Simulation summary

Hg<sub>2</sub>Mg<sub>3</sub>S<sub>4</sub>Se in R3m, No. 160 by PET-MAD-S 1.6 (machine-learned potential) (remark: without LO-TO splitting) -> highest-frequency Γ mode without LO–TO splitting 369 1/cm
CdZnS2 in P3m1 by DFT (PBE) (remark: without LO-TO splitting) -> highest-frequency Γ mode without LO–TO splitting 321 1/cm
Na2PtO2 in Immm, +1.5% uniaxial strain along [001] by r2SCAN meta-GGA (remark: without LO-TO splitting) -> highest-frequency Γ mode without LO–TO splitting 552 1/cm
α-Sn in Fd-3m by DFT-LDA (remark: without LO-TO splitting) -> highest-frequency Γ mode without LO–TO splitting 192 1/cm; vs experiment: Sn (alpha (diamond cubic), Fd-3m): highest zone-centre phonon = 196.7 cm⁻¹ (film, 300 K, Raman mapping)
MoZrSe<sub>4</sub> in P-6m2, No. 187, (0001)-plane biaxial strain: +2%, cell clamped out of plane by rev-vdW-DF2 (remark: without LO-TO splitting) -> highest-frequency Γ mode without LO–TO splitting 288 1/cm
ZrCoP in F-43m by DFT (PBE) (remark: without LO-TO splitting) -> highest-frequency Γ mode without LO–TO splitting 288 1/cm
SnSi<sub>7</sub>C<sub>8</sub> in P3m1, No. 156 by GFN1-xTB (tight binding) (remark: without LO-TO splitting) -> highest-frequency Γ mode without LO–TO splitting 884 1/cm
Cu2TaNbO6 in R3 by MACE-MPA-0 (machine-learned potential) (remark: without LO-TO splitting) -> highest-frequency Γ mode without LO–TO splitting 771 1/cm